Q: What does HSE06 give for S substituting for N in H4FeNBr3 in P63 (1 in 4) (remark: doubtful)?
A: The calculated largest Eg near the Fermi energy is 1.136 eV.

Task: estimate the evGW0@PBEsol result for an Al_In⁰ center (site 2 of 3) in ordered In0.6Al0.4P in Cm, No. 8 (cell size N_atoms = 30).
Answer: calculated largest Eg near the Fermi energy 2.053 eV and calculated occupied-unoccupied gap 2.053 eV
Measurements on In0.6Al0.4P (alloy, P63mc) find a band gap of 2.23 eV (nanostructure, 300 K, photoluminescence).

Q: What does HSE06 give for a Ru_Ir center (site 3 of 4) in CoIrV2Ge2 in Pm, No. 6 (1/8 substitution)?
A: The calculated largest Eg near the Fermi energy is 1.246 eV and the calculated occupied-unoccupied gap is 0.000 eV.

Task: estimate the PBE0@PBE result for SnZrSe2S2 in P-4, No. 81.
Answer: calculated largest Eg near the Fermi energy 2.742 eV and calculated occupied-unoccupied gap 2.742 eV

Task: estimate the HSE06 result for CdZn8Se9 in P1, No. 1 (long dopant–dopant distance).
Answer: calculated largest Eg near the Fermi energy 2.192 eV, calculated occupied-unoccupied gap 2.192 eV and energy of the pair relative to the two isolated defects -0.013 eV

Q: What does PBEsol give for a neutral Se vacancy in CuGaSnSe4 in I-4 (35-atom cell)?
A: The calculated largest Eg near the Fermi energy is 0.577 eV and the calculated occupied-unoccupied gap is 0.577 eV.
Measurements on undoped CuGaSnSe4 (tetragonal) find a band gap of 1.42 eV.

Task: estimate the HSE06 result for a Re_In center in orthorhombic InS (1/16 substitution) (remark: doubtful).
Answer: calculated largest Eg near the Fermi energy 0.221 eV and calculated occupied-unoccupied gap 0.221 eV
In the lab, undoped InS (orthorhombic, Pnnm) shows a band gap of 1.9 eV.

Task: estimate the PBEsol0 result for a V_Hf⁰ center (site 2 of 2) in SnHf2Pb3O9 in P3m1, No. 156 (cell size N_atoms = 30) (remark: doubtful: the moment doesn't fit the electron count, so bands are partly filled on this k-mesh).
Answer: calculated largest Eg near the Fermi energy 1.313 eV, calculated occupied-unoccupied gap 0.000 eV, net magnetic moment of the simulation cell (spin only) 2.222 μ_B and maximum spin magnetic moment on a single atom 0.671 μ_B

Task: estimate the HSE06 result for a P_Se center in chalcopyrite GaAgSe2 (1/16 substitution).
Answer: calculated largest Eg near the Fermi energy 0.738 eV, calculated occupied-unoccupied gap 0.599 eV, net magnetic moment of the simulation cell (spin only) 1 μ_B and maximum spin magnetic moment on a single atom 0.329 μ_B
As measured, undoped GaAgSe2 (I-42d) has a band gap of 1.8 eV.

Q: What does HSE06 give for a V_Ga⁰ center (next to 4 As) in Ga3InPAs3 in Pmm2, No. 25 (cell size N_atoms = 32)?
A: The calculated largest Eg near the Fermi energy is 0.839 eV and the calculated occupied-unoccupied gap is 0.000 eV.

Task: estimate the DD-RSH-CAM result for a P_O center (site 1 of 2) in ScLu2YO6 in R3, No. 146 (1/24 substitution) (remark: doubtful).
Answer: calculated largest Eg near the Fermi energy 2.588 eV

Q: What does HSE06 give for Ni substituting for W in BaWO4 in C2/c (1 in 4)?
A: The calculated largest Eg near the Fermi energy is 1.777 eV, the calculated occupied-unoccupied gap is 1.777 eV, the net magnetic moment of the simulation cell (spin only) is 4 μ_B and the maximum spin magnetic moment on a single atom is 1.214 μ_B.

Task: estimate the r²SCAN0 result for Ag2MgGeS4 in Pmn2_1, No. 31.
Answer: calculated largest Eg near the Fermi energy 3.260 eV and calculated occupied-unoccupied gap 3.260 eV

Q: What does mBEEF give for thortveitite-type Lu2Si2O7?
A: The calculated largest Eg near the Fermi energy is 5.693 eV and the calculated occupied-unoccupied gap is 5.693 eV.
In the lab, Lu2Si2O7 (C2/m) shows an optical gap of 7.15 eV (10 K, exciton peak in synchrotron VUV luminescence excitation).

Q: What does HSE06 give for a Ba_K center (9-fold site) in K2HZnSbS4 in P-1, No. 2 (1/8 substitution) (remark: doubtful: a missing or small moment may come from starting with too little spin, or none)?
A: The calculated largest Eg near the Fermi energy is 2.527 eV and the calculated occupied-unoccupied gap is 0.000 eV.

Task: estimate the HSE06+D3(BJ) result for a Zn_Ga center (site 1 of 3) in ordered In0.25Ga0.75Te in P6_3mc, No. 186 (1/18 substitution).
Answer: calculated largest Eg near the Fermi energy 0.539 eV and calculated occupied-unoccupied gap 0.000 eV